formula & space group & case & functional & remark & result & lab value \\
\hline
lanthanum copper titanium oxide LaCuTi2O6 & No. 123 & - & revPBE & doubtful: it includes the strain energy of another functional's geometry & formation energy -2.5 eV/atom & - \\
ordered Hf0.5Zr0.5GeSe4 & No. 21 & - & PBEsol & doubtful: the gap is so narrow that the bands may be crossed or inverted & computed minimum direct band gap 0.212 eV & - \\
Co-Cu compound CoCu & No. 187 & - & MEAM (force field) & - & VRH shear modulus G 63.60 GPa; aggregate Young's modulus Y (VRH) 172.3 GPa; elastic modulus C11 297.5 GPa; elastic modulus C12 152.4 GPa; elastic modulus C13 146.6 GPa; elastic modulus C33 287.7 GPa & - \\
barium nickel sulfide BaNiS2 & No. 129 & under uniaxial strain of +2% in the [110] direction & PBEsol & - & cell parameter a 4.374 Å; c lattice constant 8.733 Å; crystallographic density Dx 5.173 g cm⁻³; average distance from each atom to its closest neighbor 2.476 Å; shortest Ba nearest-neighbour distance 3.079 Å; largest Ba–ligand distance in the first coordination shell 3.646 Å & unstrained BaNiS2 (tetragonal layered, edge-sharing NiS5 pyramids, P4/nmm): a = 4.44, c = 8.897 Å (single crystal, single-crystal x-ray diffraction); unstrained BaNiS2 (tetragonal, P4/nmm): density = 4.93 g/cm³ (single crystal, from cell volume, X-ray) \\
rosiaite-type lead metaantimonate & - & +0.8% equibiaxial strain in (10-10) & PBEsol & - & static relative permittivity 18 & - \\
hafnium germanate & No. 65 & - & PBEsol & - & mh* (harmonic average over directions) 1.650 m_e; VRH shear modulus G 115.8 GPa; aggregate Young's modulus Y (VRH) 297.1 GPa; Poisson's ratio (Hill) 0.283; longitudinal wave velocity of the polycrystalline aggregate 6.922 km s⁻¹ & - \\
lead scandium titanium oxide PbSc2TiO6 & No. 155 & P = 3 GPa & HSE06 & - & computed minimum direct band gap 2.929 eV & - \\
Pt4GeSi3 & Pm & on the lattice of Ni4GeSi3 & PBEsol & - & electronic density of states near the Fermi level (within about 0.2 eV) 0.189 states/eV per atom & - \\
boron monoarsenide & No. 194 & - & revPBE & - & electronic density of states near the Fermi level (within about 0.2 eV) 0.323 states/eV per atom; average band velocity magnitude at EF 11.18 10⁵ m/s & - \\
rock salt magnesium monosulfide & - & -1% equibiaxial strain in (001) & PBE & - & mh* (harmonic average over directions) 0.518 m_e & - \\
ordered Ga0.875Al0.125Sb & No. 156 & - & PBEsol & - & formation energy -0.1 eV/atom & - \\
CuAu-ordered Ga2AsP & P-4m2 & -3% biaxial strain in the (001) plane & PBEsol & - & relative change in the (001) interplanar spacing 2.625 % & - \\
lead cadmium fluoride PbCdF4 & No. 123 & under uniaxial strain of +3% in the [110] direction & GLLB-SC & doubtful & mh* (harmonic average over directions) 2.493 m_e & - \\
anti-ThCr2Si2-type Er2BiO2 & - & P = 12 GPa & PBEsol & - & magnetization M 1.2 μ_B/atom & - \\
Pb2TeO5 & C2/m & - & r2SCAN & - & crystallographic density Dx 7.347 g cm⁻³; average distance from each atom to its closest neighbor 2.012 Å; cell parameter a 14.12 Å; lattice parameter b 5.845 Å; c lattice constant 7.377 Å; lattice angle β of the conventional cell 112.6 ° & Pb2TeO5 (ottoite, C2/c): density = 8.806 g/cm³ (calculated from X-ray cell) \\
zinc germanium dinitride & No. 166 & +1% equibiaxial strain in (10-10) & HSE06@PBE & - & computed band-gap energy 1.7 eV & unstrained ZnGeN2 (Pna21): band gap = 3.4 eV (direct) \\
Al4P2BiSb & No. 25 & - & PBE & - & wavenumber of the lowest-lying optical phonon at the Brillouin zone centre (negative if imaginary) 51.70 cm^-1 & - \\
InTlNSb & P3m1 & - & PET-OMat-S (machine-learned potential) & without LO-TO splitting & top zone-centre optical mode 472 cm^-1 & - \\
TaNbC2 & P-6m2 & P-6m2 order with 62% unlike pairs & LDA & - & electronic density of states near the Fermi level (within about 0.4 eV) 0.758 states/eV per atom & - \\
bismuth iron aluminum oxide Bi2FeAlO6 & No. 25 & -1% equibiaxial strain in (001) & LDA & not the ground state & magnetization M 0.5 μ_B/atom & - \\
cubic double perovskite caesium silver indium bromide & - & P = 3 GPa & PBE & - & atomic volume 32 Å³/atom & - \\
CaCoSi2O6 pyroxene & - & - & r2SCAN & - & maximum atom-resolved spin moment 2.707 Bohr magnetons & ordered moment = 3.3 μB (for Co, give or take 0.15, by neutron diffraction, on a powder) \\
hexagonal gallium monophosphide & - & +3% equibiaxial strain in (0001) & HSE06@PBE & - & computed minimum direct band gap 1.443 eV & GaP (P63mc): band gap = 2.19 eV (nanostructure, film, 10 K, photoluminescence excitation) \\
In2SeS & P-3m1 & - & CHGNet 0.3.0+D3(BJ) (machine-learned potential) & - & atomic volume 28 Å³/atom & - \\